{"formula": "CdTe (cadmium telluride)", "sg": "Pnma", "measured": "CdTe (zincblende, F-43m): Debye temperature = 160 K (calorimetric, low-temperature limit)", "xc": "optB88-vdW", "elastic Debye temperature [K]": 129.7}
{"formula": "ZnTiGa2", "sg": "P4/mmm", "case": "on the lattice of MgTiGa2", "xc": "r2SCAN", "elastic Debye temperature [K]": 371.4}
{"formula": "SrHOCl", "sg": "C2/m", "xc": "r2SCAN", "elastic Debye temperature [K]": 243.4}
{"formula": "Os3Pd4", "sg": "C2/m", "xc": "r2SCAN", "elastic Debye temperature [K]": 381.0}
{"formula": "Mg4SSe3", "sg": "Pmm2", "xc": "HSE06", "elastic Debye temperature [K]": 281.4}
{"formula": "Rb3SiTe3", "sg": "C2/m", "case": "on the lattice of K3SiTe3", "xc": "r2SCAN", "elastic Debye temperature [K]": 158.0}
{"formula": "TaOF2", "sg": "P4/mmm", "xc": "PBEsol", "elastic Debye temperature [K]": 379.3}
{"formula": "Rb2SnBr2I2", "sg": "I4/mmm", "xc": "r2SCAN", "elastic Debye temperature [K]": 120.7}
{"formula": "AgGe2P3", "sg": "Imm2", "xc": "PBEsol", "elastic Debye temperature [K]": 338.5}
{"formula": "magnesium metatitanate perovskite", "sg": "Pnma", "measured": "MgTiO3 (R-3): Debye temperature = 687 K (from elastic constants, from the density and sound velocities measured by Liebermann)", "xc": "r2SCAN", "elastic Debye temperature [K]": 829.9}
{"formula": "TaRhCo2", "sg": "P4/mmm", "xc": "PBEsol", "elastic Debye temperature [K]": 482.7}
{"formula": "Pt2NiSn", "sg": "P4/mmm", "xc": "HSE06", "elastic Debye temperature [K]": 309.3}